Calculated properties

| Formula | Symmetry | Case | Theory | Volume [Å3/atom] | experiment |
|---|---|---|---|---|---|
| Ga$_5$Al$_3$Te$_3$Se$_5$ | P3m1, #156 | - | r²SCAN+D3(BJ) | 27 | - |
| GaBP$_2$ | P3m1, #156 | +0.8% biaxial strain parallel to (11$\bar{2}$0) | PBEsol | 16 | - |
| ScIrCoGe | F$\bar{4}$3m, #216 | - | PBEsol | 14 | - |
| C34H44 | P-1 | at 1.5 GPa | HSE06+D3 | 8 | C34H44 (P-1) at ambient pressure: volume = 8.63 Å³/atom (223 K, diffraction) |
| Au$_2$Cu | Cmcm, #63 | - | PET-MAD-S 1.6 (machine-learned potential) | 16 | - |
| monoclinic Y₂FeCoGe₄ | C2 | +0.75% equibiaxial strain in (001) | PBEsol | 17 | - |
| Co$_9$Cu$_5$ | Amm2, #38 | +2.4% biaxial strain parallel to (001) | SevenNet-0 (machine-learned potential) | 11 | - |
| Fe2Ni | P-3m1 | - | r2SCAN | 12 | - |